hybrid DFT (HSE06) run on Ga2AlPAs2 (I-4m2) finished: calculated VBM–CBM gap = 2.15 eV
TPSS run on zinc blende CdS, +0.5% (110) biaxial strain finished: calculated VBM–CBM gap = 1.24 eV [lab value: unstrained CdS (zincblende, F-43m): band gap = 2.4 eV (300 K, direct)]
HSE12 run on ordered In0.25Al0.75As0.25Sb0.75 (P3m1), lattice parameters set to InGa3AsSb3 values finished: calculated VBM–CBM gap = 0.51 eV
DFT (r2SCAN) run on hexagonal MnCoGe (P63/mmc), +1.5% uniaxial strain along [11-20] finished: calculated VBM–CBM gap = 0.00 eV
DFT (r2SCAN) run on CaS2 (Cmcm) finished: calculated VBM–CBM gap = 0.78 eV
rev-vdW-DF2 run on ordered Mg0.25Zn0.75S (Amm2) finished: calculated VBM–CBM gap = 2.16 eV [lab value: Mg0.25Zn0.75S (alloy, P63mc): band gap = 3.95 eV (film, 300 K, optical transmission)]
PBEsol+D3(BJ) run on ZnS (P3m1), -0.5% (10-10) biaxial strain finished: calculated VBM–CBM gap = 1.98 eV [lab value: unstrained ZnS (sphalerite, F-43m): band gap = 3.7 eV (0 K)]
SCAN run on Ba3PbSn2O9 (P-3m1) finished: calculated VBM–CBM gap = 0.20 eV